Simulation summary

* Y3TiO (space group Pm-3m), on the lattice of Y3ZrO: r2SCAN net spin moment 0.61 μ_B/atom
* CrMoN2 (space group P4/mmm), at 6 GPa: HSE06 (remark: doubtful: the run may have ended in a false, metastable or unconverged electronic or spin state) net spin moment 0.29 μ_B/atom
* UCoGa (space group P-62m): GAM (remark: doubtful) net spin moment 0.62 μ_B/atom; vs expt.: saturation moment per atom = 0.2167 μB (spontaneous magnetization)
* ZrMoSe2Te2 (space group P2/m): PBEsol+SOC net spin moment 0.00 μ_B/atom
* CsMnBr3 (space group P6_3/mmc): AM05+U+SOC (remark: not the ground state) net spin moment 1.00 μ_B/atom
* Mo2PdNiSi2 (space group F-43m): PBEsol net spin moment 0.17 μ_B/atom
* MnNi5Al (space group P4/mmm): HSE06 (remark: not the ground state; doubtful: it relaxed to a cell whose proportions differ from the given one's by over 8%) net spin moment 0.27 μ_B/atom
* CrNbCN (space group P4/mmm): AM05 net spin moment 0.00 μ_B/atom
* Fe2CoNi (space group P4/mmm), -1.5% biaxial strain in the (110) plane: LDA (VWN) net spin moment 1.89 μ_B/atom
* W2CrTe4Se2 (space group P3m1), spins ferromagnetic: rev-vdW-DF2 net spin moment 0.23 μ_B/atom
* Mn5Co6Ge (space group Immm), +1% uniaxial strain along [001]: r2SCAN net spin moment 1.75 μ_B/atom
* Co13Ir3 (space group P4/mmm): PBEsol (remark: doubtful: it relaxed to a cell whose proportions differ from the given one's by over 8%) net spin moment 1.51 μ_B/atom